Calculated properties

AlIn3SbP3 (R3m) by PBE0@PBE → calculated smallest direct gap 1.551 eV
ZrNBr, sheet by HSE06@PBE → calculated smallest direct gap 3.142 eV
Sr2LaTaO6 (Pmm2) by hybrid DFT (HSE06) → calculated smallest direct gap 4.143 eV
beta-Si3N4 (P63/m) by PBE0@PBE → calculated smallest direct gap 6.749 eV; vs measured: Si3N4 (cubic spinel, Fd-3m): band gap 4.8 eV (powder, soft X-ray absorption and emission spectroscopy)
Sr2ZrSnO6 (No. 87) by PBE0@PBE → calculated smallest direct gap 6.475 eV
rock-salt magnesium selenide (No. 225), biaxial ε_∥ = -1.2%, (111) plane by DFT (PBEsol) → calculated smallest direct gap 2.555 eV; vs measured: unstrained MgSe (zinc blende, F-43m): band gap 4.05 eV (300 K)
MoS3 (molybdenum trisulfide), free-standing 2D crystal by DFT (LDA) → calculated smallest direct gap 1.307 eV
BaPb3Al2Nb2O12 (I4mm) by PW91 → calculated smallest direct gap 1.052 eV
GeZrO3 (No. 221), with the lattice vectors of SnZrO3 by WC → calculated smallest direct gap 1.789 eV
Li2NbBiO6 (No. 148), biaxial ε_∥ = +2.4%, (0001) plane by HSE06@PBE → calculated smallest direct gap 3.126 eV
Ti2SnO6 (No. 5), biaxial ε_∥ = +2%, (001) plane by DFT (r2SCAN) → calculated smallest direct gap 4.168 eV
Sc2Sb2SeS3Te2, free-standing 2D crystal by hybrid DFT (HSE06) → calculated smallest direct gap 1.940 eV